Task: estimate the HSE result for cubic LiZnP (F4̄3m, cubic).
Answer: calculated least direct gap 2.67 eV

Q: What does HSE give for orthorhombic TlLaSe₃ (Pmmn, orthorhombic)?
A: The calculated least direct gap is 1.36 eV.

Task: estimate the HSE result for orthorhombic CaCl2 (Pnnm).
Answer: calculated least direct gap 6.89 eV and density 2.14 g/cm³
Experimentally, it has a band gap of 10.5 eV (single crystal, XPS and quantum yield) and a density of 2.15 g/cm³ (hydrophilite).

Q: What does HSE give for tetragonal BaSrZnN₂ (P4/mmm, tetragonal)?
A: The calculated least direct gap is 1.32 eV and the calculated band gap with spin-orbit coupling is 1.19 eV.

Q: What does r²SCAN give for Sc3Ga5O12 (P21)?
A: The calculated least direct gap is 4.16 eV.

Q: What does r²SCAN give for orthorhombic Hg₃SnF₆ (Pbca, orthorhombic) (without spin polarization)?
A: The calculated least direct gap is 2.85 eV.

Task: estimate the HSE result for RbTaO3 (Amm2).
Answer: calculated least direct gap 4.42 eV and calculated band gap with spin-orbit coupling 3.71 eV

Q: What does HSE give for monoclinic Y₂Ti₃O₉ (P2₁/m, monoclinic)?
A: The calculated least direct gap is 4.06 eV.

Q: What does HSE give for vacancy-ordered double perovskite K₂PtI₆ (Fm3̄m, cubic)?
A: The calculated least direct gap is 0.99 eV.
Experimentally, K2PtI6 (P4/mnc) has an optical gap of 1.36 eV (powder).

Task: estimate the HSE result for trigonal RbNaCd₂Sb₂ (P3̄m1, trigonal).
Answer: calculated least direct gap 0.40 eV

Q: What does r²SCAN give for CaGa2Br5Cl (P212121)?
A: The calculated least direct gap is 3.93 eV.

Task: estimate the HSE result for chalcopyrite CuGaTe₂.
Answer: calculated least direct gap 1.38 eV
Experimentally, it has a band gap of 1.24 eV (at about 300 K).

Q: What does HSE give for trigonal BaSi₂B₂O₈ (P321, trigonal)?
A: The calculated least direct gap is 7.20 eV.

Q: What does r²SCAN give for trigonal Ba₃Ga₃SbSi₂O₁₄ (P321, trigonal)?
A: The calculated least direct gap is 4.39 eV.

Q: What does r²SCAN give for orthorhombic MgCdGeSe₄ (Pnma, orthorhombic)?
A: The calculated least direct gap is 1.60 eV.

Task: estimate the HSE result for orthorhombic Na₂ReNCl₄ (Imm2, orthorhombic).
Answer: calculated least direct gap 2.26 eV